Computed values

We ran HSE on BiCuTe2 (P63mc, #186) and found that its theoretical bandgap is 1.0 eV. We ran GGA-PBE on SrTaAsO6 (P312, #149) and found that its theoretical bandgap is 2.5 eV. When YCo3 (R-3m) is calculated with GGA-PBE, the theoretical bandgap is 0.0 eV. We ran DD-r2SCANH with spin-orbit coupling on Cu2CdI4 (I-42m, #121) and found that its theoretical bandgap is 3.0 eV. When Cs2NbVO6 (P21, #4) is calculated with HSE, the theoretical bandgap is 4.6 eV. We ran r²SCAN on CeTaC2 (R-3m) and found that its theoretical bandgap is 0.0 eV. When CaSn(BO3)2 (R-3) is calculated with DD-r2SCANH with spin-orbit coupling, the theoretical bandgap is 7.8 eV. We ran HSE on bismuth arsenate (I41/a, #88) and found that its theoretical bandgap is 4.4 eV. We ran HSE on sodium hexachloroplumbate (R-3, #148) and found that its theoretical bandgap is 2.9 eV. When CsBi2F7 (P21, #4) (no spin) is calculated with r²SCAN, the theoretical bandgap is 4.3 eV. We ran HSE on Li4MgTe3 (Ibca, #73) and found that its theoretical bandgap is 3.3 eV. We ran r2SCAN+rVV10 on magnesium scandium sulfide thiospinel and found that its theoretical bandgap is 2.0 eV. As measured, it has a band gap of 3.0 eV (powder, 300 K, optical). When BaPtGe3 (I4mm, #107) is calculated with GGA-PBE, the theoretical bandgap is 0.0 eV. When Mg4Nb2O9 (P-3c1, #165) is calculated with DD-r2SCANH with spin-orbit coupling, the theoretical bandgap is 6.5 eV. We ran GW (G₀W₀@r2SCAN) on NaCaVO4 (Cmcm) and found that its theoretical bandgap is 6.5 eV. When NeAs4XeO6 (Cm, #8) is calculated with vdW-DF3-opt2, the theoretical bandgap is 4.2 eV. We ran HSE on ScPSe (P4/nmm, #129) and found that its theoretical bandgap is 0.0 eV. We ran HSE on ZnAlSbI (P-3m1, #164) and found that its theoretical bandgap is 1.2 eV. We ran r2SCAN+rVV10 on SrInSiH (P-3m1, #164) and found that its theoretical bandgap is 0.5 eV. We ran r²SCAN on ZnRh2Se4 (Fd-3m, #227) and found that its theoretical bandgap is 0.7 eV. When lithium oxychloride (R-3m, #166) is calculated with evGW0, the theoretical bandgap is 8.4 eV. We ran GGA-PBEsol on Er2NiBi2 (R3m, #160) (remark: 4f levels left out) and found that its theoretical bandgap is 0.0 eV. When RbLuS2 (R-3m, #166) is calculated with an optimally tuned hybrid with spin-orbit coupling, the theoretical bandgap is 3.9 eV. When RbLuS2 (R-3m) is measured, the band gap is 4.0 eV (doped, band edge in photoluminescence excitation). We ran r²SCAN on CaPd7Sb (P4/mmm, #123) and found that its theoretical bandgap is 0.0 eV. We ran r²SCAN on KVO3·H2O (Pna21, #33) and found that its theoretical bandgap is 3.4 eV. When LiBaPt (P4/nmm, #129) is calculated with r²SCAN, the theoretical bandgap is 0.0 eV. When Cd3BeTe4 (I-42m, #121) is calculated with HSE, the theoretical bandgap is 2.0 eV. We ran r²SCAN on Hg2PCl2 (C2/m) and found that its theoretical bandgap is 1.9 eV. When ilmenite magnesium metastannate is calculated with r2SCAN+rVV10, the theoretical bandgap is 3.5 eV. As measured, MgSnO3 (phase not stated) has an optical gap of 3.38 eV (film, direct allowed, spray-deposited from 1:1 Mg:Sn solution, annealed at 500 C, Tauc plot). When ZrSn3O8 (P2) is calculated with HSE, the theoretical bandgap is 4.2 eV. When BaY2BeO5 (I4/mcm, #140) is calculated with TASK, the theoretical bandgap is 5.3 eV. We ran HSE on RaBaO2 (P4/mmm, #123) and found that its theoretical bandgap is 3.1 eV.